Relaxed structures from a DFT study of Ni on Ge's site in GeSe2 (I-42d)

They can include metastable forms and reference structures, such as a clean host or a free molecule. Learned potentials proposed many of the starting structures, and made any amorphous part.

A periodic cell (Ge15NiSe32, net moment 2 μB), relaxed in HSE06:
48
Lattice="-11.5864 0 0 0 -11.5864 0 -5.7932 -5.7932 9.6418" pbc="T T T"
Ge -5.792 -11.573 0.016
Ge -5.793 -5.796 0.021
Se -10.201 -10.137 1.044
Se -1.399 -1.475 1.05
Se -4.349 -10.156 1.236
Se -7.216 -7.256 1.221
Se -1.448 -7.244 1.191
Se -10.162 -4.362 1.187
Se -4.36 -4.345 1.212
Se -7.223 -1.429 1.22
Ge -11.594 -8.729 2.335
Ge -11.612 -2.894 2.345
Ge -5.78 -8.693 2.427
Ge -5.782 -2.878 2.405
Se -10.141 -13.059 3.547
Se -4.279 -13.052 3.572
Se -13.03 -10.119 3.605
Se -7.234 -10.1 3.647
Se -10.178 -7.3 3.588
Se -4.331 -7.262 3.626
Se -13.017 -4.317 3.618
Se -7.223 -4.296 3.623
Ge -14.456 -8.679 4.831
Ge -8.706 -8.678 4.83
Ge -14.472 -2.908 4.829
Ge -8.723 -2.891 4.801
Se -7.284 -13.062 6.031
Se -13.049 -13.034 6.034
Se -10.131 -10.149 6.016
Se -7.285 -7.23 6.043
Se -10.134 -4.373 5.984
Se -4.317 -4.344 6.05
Se -4.309 -10.104 6.054
Se -13.049 -7.229 6.058
Ge -14.484 -11.593 7.239
Ge -8.697 -11.585 7.223
Ge -14.492 -5.791 7.288
Ge -8.693 -5.757 7.257
Se -13.012 -15.936 8.436
Se -15.944 -13.022 8.425
Se -7.223 -10.16 8.403
Se -10.146 -7.198 8.44
Se -7.241 -15.973 8.518
Se -10.129 -13.004 8.453
Se -13.039 -10.173 8.455
Se -15.896 -7.171 8.596
Ge -5.804 -11.596 9.632
Ni -5.818 -5.792 9.617

A periodic cell (Ge15NiSe32, charge -1, net moment 3 μB), relaxed in HSE06:
48
Lattice="-11.5864 0 0 0 -11.5864 0 -5.7932 -5.7932 9.6418" pbc="T T T"
Ge -5.794 -5.796 0.003
Ge -0.006 -5.795 0.01
Se -1.415 -1.439 1.142
Se -10.189 -10.148 1.155
Se -4.375 -10.149 1.215
Se -7.218 -7.255 1.197
Se -1.416 -7.242 1.221
Se -10.192 -4.346 1.223
Se -4.38 -4.339 1.207
Se -7.212 -1.442 1.19
Ge -11.547 -8.721 2.375
Ge -5.792 -8.693 2.417
Ge -11.643 -2.857 2.372
Ge -5.797 -2.88 2.414
Se -10.126 -13.055 3.563
Se -4.33 -13.066 3.62
Se -13.033 -10.121 3.585
Se -7.239 -10.104 3.632
Se -10.166 -7.265 3.637
Se -4.337 -7.278 3.62
Se -13.002 -4.321 3.648
Se -7.234 -4.307 3.621
Ge -14.449 -8.695 4.813
Ge -8.691 -8.664 4.823
Ge -14.483 -2.922 4.828
Ge -8.719 -2.89 4.805
Se -13.072 -13.036 6.03
Se -7.287 -13.046 6.026
Se -10.109 -10.14 6.013
Se -4.31 -10.132 6.015
Se -13.055 -7.213 5.992
Se -10.12 -4.371 5.984
Se -7.273 -7.25 6.06
Se -4.325 -4.337 6.054
Ge -14.49 -11.584 7.232
Ge -8.691 -11.58 7.229
Ge -14.507 -5.828 7.257
Ge -8.658 -5.736 7.256
Se -13.026 -15.964 8.415
Se -15.936 -13.008 8.435
Se -10.126 -13.007 8.448
Se -13.041 -10.166 8.448
Se -7.235 -10.163 8.43
Se -10.126 -7.202 8.414
Se -7.216 -15.976 8.475
Se -15.919 -7.193 8.478
Ge -11.579 -5.791 9.619
Ni -5.789 -5.801 9.633

A periodic cell (Ge15NiSe32, charge -2, net moment 2 μB), relaxed in HSE06:
48
Lattice="-11.5864 0 0 0 -11.5864 0 -5.7932 -5.7932 9.6418" pbc="T T T"
Ge -11.591 -5.795 0.024
Ge -5.793 -5.794 0.01
Se -10.197 -10.168 1.136
Se -1.418 -1.423 1.111
Se -4.37 -10.148 1.238
Se -7.215 -7.259 1.2
Se -1.406 -7.242 1.234
Se -10.2 -4.346 1.239
Se -4.371 -4.342 1.213
Se -7.206 -1.445 1.216
Ge -11.505 -8.748 2.34
Ge -11.687 -2.823 2.328
Ge -5.807 -8.712 2.431
Ge -5.78 -2.876 2.428
Se -10.12 -13.046 3.51
Se -13.039 -10.119 3.549
Se -4.355 -7.288 3.626
Se -7.225 -4.298 3.627
Se -4.339 -13.081 3.674
Se -7.249 -10.103 3.672
Se -10.171 -7.272 3.654
Se -12.994 -4.304 3.661
Ge -14.426 -8.692 4.794
Ge -8.696 -8.648 4.849
Ge -8.754 -2.89 4.778
Ge -14.476 -2.939 4.863
Se -13.011 -7.196 5.917
Se -10.163 -4.391 5.906
Se -7.313 -13.045 5.996
Se -10.116 -10.134 6.037
Se -4.289 -10.132 5.999
Se -13.066 -13.036 6.055
Se -7.298 -7.218 6.088
Se -4.285 -4.372 6.106
Ge -14.491 -11.578 7.241
Ge -8.693 -11.588 7.231
Ge -14.464 -5.898 7.283
Ge -8.693 -5.674 7.266
Se -12.989 -15.977 8.393
Se -15.933 -13.007 8.442
Se -7.237 -10.173 8.43
Se -10.156 -7.184 8.39
Se -7.396 -15.865 8.518
Se -10.115 -13.013 8.473
Se -13.048 -10.159 8.469
Se -15.745 -7.289 8.556
Ni -5.798 -5.791 9.439
Ge -11.575 -5.792 9.635

A periodic cell (Ge15NiSe32, charge -3, net moment 3 μB), relaxed in HSE06:
48
Lattice="-11.5864 0 0 0 -11.5864 0 -5.7932 -5.7932 9.6418" pbc="T T T"
Ge -5.797 -0.03 0.05
Ge -11.589 -5.763 0.053
Se -10.225 -10.181 1.048
Se -1.397 -1.421 1.102
Se -7.167 -7.239 1.155
Se -1.405 -7.24 1.238
Se -4.359 -4.329 1.165
Se -4.371 -10.148 1.254
Se -10.181 -4.356 1.292
Se -7.224 -1.438 1.302
Ge -11.517 -8.789 2.3
Ge -5.783 -8.676 2.429
Ge -11.63 -2.768 2.356
Ge -5.822 -2.949 2.462
Se -10.1 -13.069 3.596
Se -4.348 -13.107 3.642
Se -13.04 -10.12 3.568
Se -7.237 -10.088 3.622
Se -10.167 -7.312 3.58
Se -13.008 -4.271 3.612
Se -4.344 -7.269 3.658
Se -7.234 -4.32 3.686
Ge -14.413 -8.682 4.832
Ge -8.701 -8.661 4.822
Ge -14.479 -2.935 4.85
Ge -8.758 -14.507 5.03
Se -10.382 -4.66 5.834
Se -7.126 -12.757 5.905
Se -12.963 -7.147 5.89
Se -4.314 -10.162 5.969
Se -13.071 -13.041 6.058
Se -10.089 -10.114 6.062
Se -7.353 -7.234 6.101
Se -4.269 -4.37 6.114
Ge -14.508 -11.583 7.236
Ge -8.578 -11.532 7.214
Ge -8.845 -5.727 7.228
Ge -14.43 -5.886 7.281
Se -7.465 -15.875 8.367
Se -10.059 -12.996 8.386
Se -13.031 -10.166 8.428
Se -13.012 -15.984 8.48
Se -15.913 -12.99 8.501
Se -15.759 -7.286 8.494
Se -10.147 -7.25 8.529
Se -7.266 -10.102 8.559
Ni -5.853 -5.784 9.349
Ge -11.532 -11.588 9.588

A periodic cell (Ge15NiSe32, charge -4, net moment 2 μB), relaxed in HSE06:
48
Lattice="-11.5864 0 0 0 -11.5864 0 -5.7932 -5.7932 9.6418" pbc="T T T"
Ge -11.587 -5.79 0.082
Ni -11.596 -11.614 0.251
Se -7.185 -7.167 0.97
Se -4.385 -4.404 0.991
Se -10.115 -9.952 1.115
Se -4.426 -10.137 1.213
Se -1.528 -1.622 1.152
Se -7.157 -1.454 1.212
Se -1.377 -7.16 1.414
Se -10.226 -4.369 1.374
Ge -5.906 -8.583 2.258
Ge -5.676 -2.995 2.272
Ge -11.472 -8.684 2.44
Ge -11.742 -2.905 2.451
Se -4.351 -7.244 3.464
Se -7.223 -4.332 3.48
Se -10.152 -13.103 3.565
Se -4.339 -13.117 3.607
Se -13.032 -10.076 3.588
Se -7.242 -10.059 3.578
Se -10.183 -7.301 3.868
Se -13.012 -4.293 3.899
Ge -2.974 -8.683 4.738
Ge -8.624 -2.901 4.734
Ge -8.676 -8.754 4.936
Ge -14.499 -14.417 4.971
Se -7.137 -12.97 5.739
Se -4.455 -10.183 5.782
Se -13.175 -7.198 5.926
Se -10.006 -4.395 5.923
Se -7.233 -7.332 6.144
Se -13.128 -12.891 6.19
Se -10.029 -10.276 6.17
Se -4.352 -4.258 6.185
Ge -8.529 -11.816 7.277
Ge -14.638 -11.362 7.294
Ge -14.584 -5.864 7.312
Ge -8.572 -5.716 7.284
Se -13.02 -15.988 8.371
Se -16.014 -12.961 8.397
Se -7.164 -10.216 8.395
Se -10.13 -7.18 8.352
Se -7.152 -16.016 8.513
Se -9.551 -13.339 8.605
Se -13.59 -9.863 8.641
Se -15.968 -7.173 8.554
Ge -11.572 -11.572 9.008
Ge -11.577 -5.799 9.591

A periodic cell (Ge15NiSe32, net moment 4 μB), relaxed in HSE06:
48
Lattice="-11.5864 0 0 0 -11.5864 0 -5.7932 -5.7932 9.6418" pbc="T T T"
Ge -11.591 -5.795 0.01
Ge -5.8 -5.793 0.007
Se -10.193 -10.157 1.129
Se -1.414 -1.459 1.084
Se -4.357 -10.155 1.212
Se -7.214 -7.258 1.208
Se -1.412 -7.282 1.197
Se -10.185 -4.316 1.197
Se -4.371 -4.344 1.206
Se -7.226 -1.439 1.191
Ge -11.54 -8.709 2.405
Ge -5.777 -8.689 2.417
Ge -11.644 -2.877 2.391
Ge -5.798 -2.885 2.401
Se -4.331 -13.055 3.598
Se -10.158 -13.035 3.57
Se -13 -10.122 3.623
Se -7.223 -10.098 3.643
Se -4.318 -7.273 3.614
Se -10.153 -7.245 3.637
Se -13.034 -4.33 3.637
Se -7.251 -4.292 3.617
Ge -8.728 -14.46 4.803
Ge -14.458 -8.702 4.827
Ge -8.685 -8.661 4.825
Ge -2.92 -2.915 4.823
Se -13.067 -13.062 6.029
Se -7.282 -13.054 6.034
Se -4.314 -10.152 6.016
Se -10.109 -10.127 6.02
Se -13.03 -7.233 6
Se -7.256 -7.221 6.041
Se -10.139 -4.354 5.985
Se -4.334 -4.374 6.034
Ge -14.484 -11.602 7.229
Ge -8.693 -11.575 7.231
Ge -14.492 -5.838 7.233
Ge -8.675 -5.735 7.225
Se -13.054 -15.96 8.422
Se -15.94 -13.016 8.443
Se -10.129 -13 8.449
Se -13.044 -10.172 8.438
Se -7.223 -10.156 8.426
Se -10.103 -7.178 8.446
Se -7.233 -15.971 8.526
Se -15.916 -7.191 8.514
Ge -11.592 -17.366 9.633
Ni -5.785 -5.803 9.629

A periodic cell (Ge15NiSe32, charge +2, net moment 2 μB), relaxed in HSE06:
48
Lattice="-11.5864 0 0 0 -11.5864 0 -5.7932 -5.7932 9.6418" pbc="T T T"
Ge -11.582 -5.81 0.039
Ge -5.802 -5.8 0.032
Se -1.417 -1.367 1.001
Se -10.183 -10.279 1.1
Se -4.342 -10.169 1.228
Se -7.212 -7.272 1.236
Se -1.423 -7.332 1.179
Se -10.181 -4.305 1.21
Se -4.387 -4.327 1.218
Se -7.239 -1.392 1.174
Ge -11.589 -8.787 2.386
Ge -5.756 -8.683 2.441
Ge -5.815 -2.857 2.388
Ge -11.622 -2.818 2.35
Se -13.078 -4.255 3.541
Se -10.165 -12.993 3.584
Se -4.343 -13.002 3.575
Se -10.115 -7.355 3.554
Se -4.277 -7.269 3.619
Se -7.247 -4.287 3.602
Se -13.006 -10.188 3.656
Se -7.168 -10.148 3.658
Ge -2.94 -14.451 4.806
Ge -14.431 -8.696 4.84
Ge -8.649 -8.727 4.825
Ge -8.746 -2.89 4.779
Se -10.202 -4.377 5.919
Se -13.102 -13.041 6.046
Se -10.085 -10.172 6.02
Se -12.997 -7.218 6.03
Se -7.262 -7.196 6.006
Se -4.354 -4.375 5.99
Se -4.308 -10.063 6.107
Se -7.303 -13.185 6.151
Ge -8.75 -5.765 7.151
Ge -14.437 -5.744 7.196
Ge -14.495 -11.582 7.283
Ge -8.693 -11.607 7.283
Se -13.029 -15.897 8.431
Se -7.207 -10.174 8.448
Se -7.333 -15.984 8.544
Se -15.944 -13.03 8.464
Se -10.139 -13.026 8.481
Se -13.027 -10.166 8.463
Se -10.067 -7.208 8.482
Se -15.835 -7.111 8.597
Ni -5.81 -5.761 9.546
Ge -11.579 -17.347 9.619

A periodic cell (Ge15NiSe32, charge -4, net moment 4 μB), relaxed in HSE06:
48
Lattice="-11.5864 0 0 0 -11.5864 0 -5.7932 -5.7932 9.6418" pbc="T T T"
Ge -0.037 -5.799 0.011
Se -7.218 -7.219 1.135
Se -4.344 -4.358 1.114
Se -1.459 -1.429 1.147
Se -10.168 -10.162 1.193
Se -4.381 -10.156 1.213
Se -10.244 -4.339 1.24
Se -7.134 -1.453 1.165
Se -1.365 -7.231 1.323
Ge -5.7 -2.926 2.344
Ge -11.434 -8.71 2.431
Ge -5.905 -8.71 2.365
Ge -11.713 -2.835 2.352
Se -10.098 -13.065 3.46
Se -4.354 -7.298 3.492
Se -7.219 -4.324 3.498
Se -13.042 -10.083 3.563
Se -4.356 -13.083 3.683
Se -7.243 -10.073 3.707
Se -10.138 -7.3 3.786
Se -12.994 -4.267 3.76
Ge -8.68 -2.896 4.704
Ge -2.919 -8.683 4.757
Ge -14.488 -14.466 4.939
Ge -8.697 -8.717 5.143
Se -7.252 -13.038 5.888
Se -4.395 -10.142 5.892
Se -13.088 -7.188 5.898
Se -10.073 -4.351 5.9
Se -7.116 -6.97 6.011
Se -13.08 -12.93 6.102
Se -4.34 -4.349 6.12
Se -10.314 -10.485 6.182
Ge -8.56 -5.612 7.248
Ge -8.74 -11.804 7.272
Ge -14.559 -11.448 7.256
Ge -14.511 -5.885 7.285
Se -12.967 -15.993 8.338
Se -10.089 -7.16 8.275
Se -15.978 -12.977 8.386
Se -7.275 -10.25 8.355
Se -7.395 -15.804 8.643
Se -13.375 -9.979 8.582
Se -15.742 -7.255 8.634
Se -9.807 -13.303 8.688
Ge -11.563 -11.617 9.359
Ni -5.815 -5.768 9.517
Ge -11.519 -5.803 9.564

A periodic cell (Ge15NiSe32, charge -3, net moment 1 μB), relaxed in HSE06:
48
Lattice="-11.5864 0 0 0 -11.5864 0 -5.7932 -5.7932 9.6418" pbc="T T T"
Ge -11.602 -5.791 0.039
Se -10.146 -10.001 1.008
Se -4.354 -10.144 1.192
Se -7.204 -7.257 1.167
Se -4.373 -4.332 1.198
Se -1.509 -1.476 1.156
Se -7.198 -1.443 1.203
Se -1.421 -7.195 1.278
Se -10.231 -4.33 1.253
Ge -11.476 -8.733 2.311
Ge -11.763 -2.841 2.349
Ge -5.8 -8.721 2.395
Ge -5.78 -2.873 2.427
Se -10.151 -13.062 3.502
Se -13.035 -10.124 3.502
Se -7.268 -10.093 3.628
Se -4.355 -7.302 3.599
Se -7.233 -4.298 3.612
Se -4.35 -13.102 3.705
Se -10.186 -7.255 3.686
Se -12.993 -4.331 3.756
Ge -14.407 -8.703 4.759
Ge -8.686 -8.629 4.839
Ge -8.759 -2.88 4.768
Ge -14.502 -2.969 4.915
Se -13.024 -7.196 5.886
Se -10.123 -4.393 5.924
Se -7.307 -13.04 5.986
Se -10.103 -10.139 6.013
Se -4.293 -10.123 5.962
Se -13.096 -13.019 6.067
Se -7.27 -7.247 6.092
Se -4.321 -4.359 6.179
Ge -14.516 -11.551 7.244
Ge -8.681 -11.58 7.217
Ge -14.506 -5.95 7.309
Ge -8.629 -5.658 7.288
Se -13 -16.002 8.373
Se -7.225 -10.166 8.414
Se -10.14 -7.185 8.365
Se -7.266 -15.932 8.501
Se -15.919 -12.995 8.47
Se -10.101 -13.006 8.466
Se -13.065 -10.13 8.473
Se -15.773 -7.311 8.585
Ge -11.585 -11.571 9.625
Ni -17.346 -5.871 9.627
Ge -11.566 -5.8 9.603

A periodic cell (Ge15NiSe32, charge -1, net moment 1 μB), relaxed in HSE06:
48
Lattice="-11.5864 0 0 0 -11.5864 0 -5.7932 -5.7932 9.6418" pbc="T T T"
Ge -5.782 -11.582 0.026
Ge -5.79 -5.793 0.02
Se -10.223 -10.152 1.017
Se -1.387 -1.44 1.027
Se -7.215 -7.252 1.215
Se -1.436 -7.216 1.209
Se -10.178 -4.374 1.212
Se -4.363 -4.35 1.224
Se -4.366 -10.146 1.258
Se -7.2 -1.437 1.252
Ge -11.57 -8.755 2.286
Ge -11.638 -2.848 2.3
Ge -5.806 -8.702 2.442
Ge -5.764 -2.88 2.438
Se -10.125 -13.056 3.515
Se -4.292 -13.071 3.644
Se -13.043 -10.127 3.553
Se -10.195 -7.313 3.593
Se -4.353 -7.272 3.633
Se -12.995 -4.296 3.62
Se -7.211 -4.306 3.633
Se -7.264 -10.098 3.666
Ge -14.432 -8.679 4.797
Ge -8.721 -8.661 4.844
Ge -8.74 -2.9 4.779
Ge -14.454 -2.928 4.859
Se -10.157 -4.385 5.933
Se -7.315 -13.067 6.024
Se -10.13 -10.147 6.034
Se -4.28 -10.102 6.032
Se -13.023 -7.22 5.994
Se -13.052 -13.032 6.06
Se -7.315 -7.205 6.066
Se -4.279 -4.372 6.093
Ge -14.482 -11.577 7.25
Ge -8.698 -11.587 7.234
Ge -14.457 -5.848 7.317
Ge -8.717 -5.709 7.282
Se -12.975 -15.952 8.423
Se -15.93 -13.019 8.425
Se -7.227 -10.159 8.403
Se -10.169 -7.199 8.418
Se -10.125 -13.012 8.467
Se -13.034 -10.156 8.468
Se -7.413 -15.89 8.587
Se -15.736 -7.243 8.672
Ni -5.818 -5.793 9.406
Ge -5.799 -11.592 9.627

A periodic cell (Ge15NiSe32, charge +1, net moment 1 μB), relaxed in HSE06 with forces of up to 0.14 eV/Å left:
48
Lattice="-11.5864 0 0 0 -11.5864 0 -5.7932 -5.7932 9.6418" pbc="T T T"
Ge -11.584 -5.802 0.013
Ge -5.801 -5.805 0.049
Se -10.233 -10.29 1.111
Se -1.385 -1.326 1.054
Se -4.362 -10.163 1.244
Se -7.223 -7.275 1.237
Se -1.43 -7.286 1.18
Se -10.18 -4.306 1.185
Se -4.38 -4.34 1.238
Se -7.217 -1.422 1.194
Ge -11.599 -2.814 2.342
Ge -11.616 -8.784 2.354
Ge -5.771 -8.688 2.449
Ge -5.801 -2.868 2.418
Se -10.137 -7.363 3.529
Se -13.042 -4.252 3.542
Se -10.126 -13.022 3.584
Se -4.329 -13.016 3.596
Se -13.042 -10.161 3.634
Se -7.2 -10.147 3.648
Se -4.313 -7.262 3.639
Se -7.23 -4.302 3.63
Ge -2.9 -14.454 4.807
Ge -14.446 -8.679 4.844
Ge -8.682 -8.725 4.812
Ge -8.739 -2.913 4.803
Se -10.199 -4.392 5.935
Se -13.073 -13.019 6.038
Se -10.109 -10.171 6.019
Se -13.007 -7.211 6.02
Se -7.302 -7.223 6.013
Se -4.31 -4.341 6.012
Se -7.303 -13.156 6.13
Se -4.306 -10.059 6.112
Ge -14.44 -5.755 7.225
Ge -8.747 -5.768 7.185
Ge -14.487 -11.583 7.271
Ge -8.698 -11.597 7.267
Se -12.999 -15.921 8.439
Se -15.941 -13.027 8.449
Se -7.215 -10.163 8.431
Se -7.297 -15.963 8.473
Se -10.135 -13.009 8.483
Se -13.027 -10.178 8.475
Se -10.065 -7.224 8.498
Se -15.862 -7.13 8.542
Ni -5.813 -5.766 9.483
Ge -11.572 -17.369 9.641

A periodic cell (Ge15NiSe32, charge +2), relaxed in DD-RSH-CAM:
48
Lattice="-11.5864 0 0 0 -11.5864 0 -5.7932 -5.7932 9.6418" pbc="T T T"
Ge -11.592 -5.787 0.062
Se -10.187 -10.197 1.126
Se -1.374 -1.379 1.08
Se -7.222 -7.286 1.184
Se -1.423 -7.307 1.216
Se -10.163 -4.337 1.24
Se -4.406 -4.335 1.19
Se -7.265 -1.365 1.207
Se -4.334 -10.232 1.251
Ge -11.556 -8.774 2.405
Ge -5.768 -8.684 2.4
Ge -5.84 -2.871 2.376
Ge -11.609 -2.829 2.361
Se -4.339 -13.059 3.578
Se -10.119 -13.001 3.551
Se -13.018 -10.191 3.612
Se -10.134 -7.296 3.609
Se -4.291 -7.279 3.593
Se -13.023 -4.301 3.579
Se -7.236 -4.286 3.636
Se -7.207 -10.091 3.652
Ge -8.734 -14.449 4.805
Ge -14.451 -8.728 4.813
Ge -2.949 -2.944 4.804
Ge -8.64 -8.639 4.867
Se -10.185 -4.361 5.927
Se -10.069 -10.137 6.029
Se -12.997 -7.244 5.962
Se -4.347 -4.428 6.024
Se -13.118 -13.097 6.052
Se -7.28 -13.098 6.099
Se -4.335 -10.104 6.058
Se -7.251 -7.138 6.071
Ge -14.443 -5.835 7.217
Ge -8.734 -5.688 7.242
Ge -14.534 -11.615 7.251
Ge -8.672 -11.576 7.279
Se -13.015 -15.934 8.389
Se -13.053 -10.186 8.414
Se -10.107 -7.204 8.435
Se -15.996 -13.036 8.456
Se -10.125 -13.019 8.461
Se -7.202 -10.136 8.463
Se -7.454 -15.843 8.622
Se -15.687 -7.24 8.628
Ni -5.778 -5.748 9.405
Ge -11.611 -11.597 9.636
Ge -11.593 -5.784 9.602

A periodic cell (Ge15NiSe32, charge +2), relaxed in DD-RSH-CAM:
48
Lattice="-11.5864 0 0 0 -11.5864 0 -5.7932 -5.7932 9.6418" pbc="T T T"
Ge -5.8 -5.8 0.034
Ge -11.579 -5.8 0.089
Se -1.478 -1.54 1.039
Se -10.141 -10.183 1.182
Se -4.343 -10.204 1.216
Se -7.194 -7.293 1.218
Se -4.397 -4.307 1.207
Se -7.246 -1.349 1.2
Se -1.395 -7.299 1.26
Se -10.187 -4.316 1.275
Ge -5.745 -8.703 2.423
Ge -11.678 -2.892 2.426
Ge -5.834 -2.86 2.387
Ge -11.522 -8.706 2.469
Se -10.255 -12.953 3.567
Se -4.367 -13.038 3.619
Se -12.954 -10.206 3.613
Se -4.263 -7.301 3.597
Se -7.303 -4.252 3.584
Se -7.159 -10.117 3.69
Se -10.077 -7.271 3.65
Se -13.088 -4.33 3.651
Ge -8.778 -14.41 4.756
Ge -14.414 -8.739 4.795
Ge -2.979 -2.923 4.843
Ge -8.604 -8.668 4.865
Se -10.255 -4.316 5.835
Se -12.918 -7.278 5.89
Se -13.127 -13.066 6.044
Se -10.046 -10.135 6.039
Se -4.342 -4.474 6.036
Se -7.304 -13.156 6.137
Se -4.298 -10.05 6.125
Se -7.252 -7.111 6.054
Ge -14.364 -5.883 7.123
Ge -8.806 -5.664 7.108
Ge -14.497 -11.6 7.285
Ge -8.675 -11.574 7.299
Se -13.07 -15.945 8.384
Se -10.128 -7.161 8.372
Se -7.532 -15.796 8.495
Se -15.978 -13.021 8.474
Se -10.11 -12.999 8.497
Se -13.044 -10.182 8.475
Se -7.169 -10.148 8.468
Se -15.581 -7.33 8.568
Ni -5.807 -5.794 9.334
Ge -11.591 -5.758 9.58

A periodic cell (Ge15NiSe32, charge +1, net moment 3 μB), relaxed in DD-RSH-CAM:
48
Lattice="-11.5864 0 0 0 -11.5864 0 -5.7932 -5.7932 9.6418" pbc="T T T"
Ge -5.799 -5.779 0.018
Ge -11.592 -5.819 0.065
Se -1.492 -1.708 1.009
Se -10.159 -10.201 1.129
Se -4.317 -10.192 1.201
Se -7.196 -7.29 1.172
Se -4.397 -4.312 1.222
Se -7.226 -1.354 1.244
Se -1.405 -7.278 1.26
Se -10.187 -4.364 1.273
Ge -11.509 -8.79 2.354
Ge -5.734 -8.668 2.396
Ge -5.824 -2.86 2.416
Ge -11.659 -2.949 2.456
Se -10.204 -13.012 3.528
Se -4.337 -13.055 3.632
Se -13.01 -10.176 3.588
Se -10.12 -7.306 3.582
Se -4.275 -7.253 3.578
Se -7.274 -4.258 3.63
Se -7.121 -10.08 3.687
Se -13.078 -4.346 3.715
Ge -8.768 -14.415 4.79
Ge -14.4 -8.681 4.767
Ge -8.626 -8.641 4.814
Ge -2.965 -14.508 4.884
Se -12.919 -7.227 5.877
Se -10.224 -4.314 5.898
Se -10.06 -10.097 6.006
Se -7.304 -13.052 6.06
Se -13.148 -13.011 6.06
Se -7.27 -7.12 6.057
Se -4.338 -4.459 6.078
Se -4.291 -9.925 6.168
Ge -14.375 -5.89 7.16
Ge -8.812 -5.702 7.162
Ge -14.519 -11.535 7.293
Ge -8.687 -11.536 7.259
Se -13.054 -15.967 8.401
Se -10.172 -7.202 8.377
Se -15.949 -12.999 8.453
Se -10.115 -12.967 8.46
Se -13.034 -10.139 8.477
Se -7.17 -10.13 8.457
Se -15.613 -7.381 8.515
Se -7.554 -15.886 8.605
Ni -5.803 -5.877 9.44
Ge -11.587 -5.776 9.604

A periodic cell (Ge15NiSe32, net moment 4 μB), relaxed in DD-RSH-CAM:
48
Lattice="-11.5864 0 0 0 -11.5864 0 -5.7932 -5.7932 9.6418" pbc="T T T"
Ge -11.59 -5.815 0.009
Se -1.481 -1.647 1.113
Se -4.361 -10.171 1.223
Se -10.153 -10.063 1.155
Se -7.203 -7.261 1.165
Se -1.415 -7.27 1.213
Se -10.196 -4.349 1.217
Se -4.372 -4.345 1.182
Se -7.195 -1.427 1.218
Ge -11.51 -8.694 2.408
Ge -5.771 -8.661 2.406
Ge -5.762 -2.873 2.399
Ge -11.655 -2.964 2.46
Se -10.18 -13.036 3.527
Se -4.224 -13.086 3.571
Se -13.002 -10.119 3.577
Se -4.313 -7.263 3.609
Se -7.211 -4.268 3.628
Se -7.223 -10.043 3.654
Se -10.178 -7.196 3.678
Se -13.02 -4.409 3.734
Ge -8.721 -14.427 4.771
Ge -14.465 -8.724 4.801
Ge -8.68 -8.592 4.835
Ge -14.49 -2.968 4.889
Se -10.155 -4.312 5.923
Se -7.285 -12.998 5.985
Se -4.315 -10.186 5.975
Se -10.092 -10.085 6.011
Se -13.054 -7.272 5.988
Se -13.07 -13.077 6.066
Se -7.264 -7.162 6.086
Se -4.336 -4.417 6.084
Ge -14.496 -11.599 7.232
Ge -8.682 -11.532 7.216
Ge -8.734 -5.68 7.217
Ge -14.504 -5.911 7.289
Se -13.026 -15.987 8.376
Se -15.931 -13.026 8.446
Se -10.109 -12.969 8.42
Se -13.059 -10.159 8.433
Se -7.175 -10.138 8.409
Se -10.13 -7.173 8.403
Se -15.837 -7.339 8.511
Se -7.434 -15.842 8.577
Ge -11.595 -11.574 9.621
Ge -11.595 -5.781 9.617
Ni -5.804 -5.806 9.592

A periodic cell (Ge15NiSe32, charge -2, net moment 2 μB), relaxed in DD-RSH-CAM:
48
Lattice="-11.5864 0 0 0 -11.5864 0 -5.7932 -5.7932 9.6418" pbc="T T T"
Ge -11.593 -5.796 0.014
Ge -5.794 -5.794 0.013
Se -4.377 -10.152 1.247
Se -10.125 -10.114 1.175
Se -7.214 -7.263 1.197
Se -1.39 -7.241 1.24
Se -10.214 -4.352 1.243
Se -4.372 -4.338 1.207
Se -1.483 -1.476 1.152
Se -7.201 -1.446 1.225
Ge -11.704 -2.841 2.34
Ge -11.484 -8.733 2.352
Ge -5.802 -8.702 2.435
Ge -5.783 -2.886 2.432
Se -10.137 -13.059 3.508
Se -13.027 -10.106 3.541
Se -4.342 -7.28 3.617
Se -7.239 -4.303 3.622
Se -4.353 -13.089 3.686
Se -7.237 -10.088 3.685
Se -10.166 -7.253 3.67
Se -12.999 -4.32 3.678
Ge -14.425 -8.694 4.786
Ge -8.757 -2.887 4.773
Ge -8.697 -8.642 4.853
Ge -14.481 -2.945 4.864
Se -13.007 -7.208 5.912
Se -10.167 -4.379 5.906
Se -13.066 -13.044 6.05
Se -7.319 -13.028 5.974
Se -10.116 -10.129 6.039
Se -4.28 -10.143 5.984
Se -7.301 -7.212 6.091
Se -4.282 -4.382 6.106
Ge -14.486 -11.582 7.233
Ge -8.695 -11.587 7.225
Ge -14.455 -5.907 7.27
Ge -8.702 -5.668 7.255
Se -12.993 -15.987 8.393
Se -15.932 -13.002 8.433
Se -7.237 -10.175 8.42
Se -10.152 -7.174 8.395
Se -7.395 -15.84 8.464
Se -10.118 -13.006 8.471
Se -13.045 -10.165 8.462
Se -15.741 -7.317 8.506
Ni -5.796 -5.79 9.493
Ge -11.579 -5.792 9.641
